First-principles data

| Crystal | Space group | Method | Mean atomic volume [Å^3/atom] | measured |
|---|---|---|---|---|
| Ga13Sb8P5 | I-4 | r²SCAN | 25.2 | - |
| CsGa2SbTe2 | P-4m2 | r²SCAN+rVV10 | 33.6 | - |
| zirconium tin telluride (Zr5SnTe2) | I4/mcm | r²SCAN+rVV10 | 22.0 | - |
| GeO4Ti | I4_1md | HSE06 | 9.8 | - |
| magnesium arsenide | I4_1/acd | r²SCAN+rVV10 | 23.5 | Mg3As2 (Pn-3m): volume 22.70 Å³/atom (diffraction) |
| Li5Pd4Pt intermetallic | P-6m2 | r²SCAN | 13.7 | - |
| samarium yttrium tantalum oxide (SmY2Ta3O12) | P2/c | r²SCAN | 12.5 | - |
| magnesium hydride | Pa-3 | r²SCAN | 9.1 | MgH2 (P42/mnm): volume 10.27 Å³/atom (diffraction) |
| Y3InN3 | P4/mmm | r²SCAN | 16.3 | - |
| Li2MgNb2O8Ta2 | P2/m | r²SCAN | 10.2 | - |
| titanium(III) oxide | Immm | r²SCAN | 10.5 | Ti2O3 (R-3c): volume 10.53 Å³/atom (diffraction) |
| tantalum sulfide (Ta5S8) | P6_3/mmc | r²SCAN | 18.4 | - |
| hexagonal barium cobaltite | - | r²SCAN | 13.0 | BaCoO3 (P-6m2): volume 13.11 Å³/atom (diffraction) |
| cesium sodium antimonide (CsNaSb) | C2/m | r²SCAN+rVV10 | 41.0 | - |
| Si2BO4N | P63/m | r²SCAN+rVV10 | 16.5 | - |
| lutetium selenide (Lu3Se4) | R-3m | r²SCAN+rVV10 | 25.1 | - |
| palladium scandium oxide (PdScO2) | R-3m | PBEsol | 12.8 | - |
| kyanite (Al2O5Si) | P-1 | PBE0 | 9.2 | volume 9.17 Å³/atom (diffraction) |
| yttrium indium nitride (YInN2) | R-3m | r²SCAN | 13.6 | - |
| rubidium thorium selenide (Rb12Th6Se19) | Cm | r²SCAN+rVV10 | 34.6 | - |
| cesium neodymium copper telluride (CsNdCuTe3) | P2_1/m | optB86b-vdW | 36.4 | - |
| NaBeB4 | Cmcm | rev-vdW-DF2 | 9.5 | - |
| lanthanum tin telluride (LaSnTe) | P4/nmm | r²SCAN+rVV10 | 31.4 | - |
| As6NaRb6YZr2 | Ibam | r²SCAN | 35.8 | - |